First-principles data

crystal, symmetry, theory, remark, computed band gap [eV], lab value
tetragonal silicon disulfide, I-42d, hybrid DFT (HSE06), -, 4.2, -
LuZrW3C5, Pmn2_1, DFT (r2SCAN), -, 0.0, -
Er5Ni2Ru4Sn4Si4Te2, I4/mmm, DFT (r2SCAN), 4f levels left out, 0.0, -
Ca4Ni3O10, C2/m, hybrid DFT (HSE06), -, 2.6, -
Ca2Y2O5, P6_3mc, hybrid DFT (HSE06), -, 5.4, -
Ba2P7Br, P2_1/m, DD-r²SCANH with spin-orbit coupling, -, 2.7, -
LaBi2CuO4Br2, I-4m2, an optimally tuned hybrid with spin-orbit coupling, -, 2.0, -
GdAg14Cd6InSn6Te14Se14, P1, r²SCAN+rVV10, -, 0.1, -
LaYRu4Si4, P4/mmm, DFT (r2SCAN), -, 0.0, -
Sr3AlO4F, I4/mcm, hybrid DFT (HSE06), -, 5.9, -
KLa2AsSe2, P-3m1, r²SCAN+rVV10, -, 1.3, -
B31 manganese phosphide, -, DFT (r2SCAN), -, 0.0, "band gap 0 eV (a metal, no gap)"